Computed values

RPBE gives GeSi2N4 in #6 ((100) in-plane biaxial strain of +1%) a mean electron effective mass of 0.40 m_e.
PBEsol gives titania (anatase) a volume of 11.4 Å³/atom. In the lab, it shows a volume of 11.35 Å³/atom (298 K, diffraction).
PBEsol predicts that hcp Co in P63/mmc (at 6 GPa) has a volume of 10.1 Å³/atom. In the lab, Co (P63/mmc) at ambient pressure shows a volume of 11.07 Å³/atom (diffraction).
HSE06@PBE predicts that In3AlO6 in R3 (-2.4% biaxial strain in the (0001) plane) has a calculated band gap of 3.53 eV.
PET-MAD-S 1.6 (machine-learned potential) gives GaAl3In2N6 in #156 a bulk modulus of 179 GPa.
HSEsol gives a sheet of GeSnS2Se2 (+1.2% uniaxial strain along a shortest lattice vector) a calculated smallest direct gap of 1.343 eV.
SevenNet-0 (machine-learned potential) predicts that strontium metaplumbate in #221 (using the SrTiO3 cell parameters) has a bulk modulus of 263 GPa.
revPBE predicts that B1 strontium monoselenide has a volume of 32.2 Å³/atom. When it is measured, the volume is 30.23 Å³/atom (diffraction).
r2SCAN+rVV10 predicts that MgB in #194 has a density of states within about 0.2 eV of the Fermi level of 0.221 states/eV per atom and a mean Fermi velocity of 11.21 10⁵ m/s.
PBEsol predicts that Sr2ZrTiO6 in #25 (at a pressure of 6 GPa) (remark: doubtful) has a hole mass (harmonic mean over directions) of 1.349 m_e.
PBE+U gives ZnFe2Al2O7 in #15 a volume of 12.7 Å³/atom.
optB88-vdW gives La2CdSiO6 in #123 (using the La2NiSiO6 cell parameters) a calculated band gap of 0.00 eV.